CuHgSBr (Pmma): calculated and measured properties

Volume
- calculated, HSE06+D3: 23.29 Å³/atom
- calculated, LDA: 22.25 Å³/atom
- calculated, PBE: 25.03 Å³/atom
- calculated, r2SCAN+rVV10: 23.48 Å³/atom
- calculated, r2SCAN+D4: 23.65 Å³/atom
- calculated, PET-MAD-S 1.6 (machine-learned potential): 24.2 Å³/atom
- expt.: 23.77 Å³/atom (diffraction)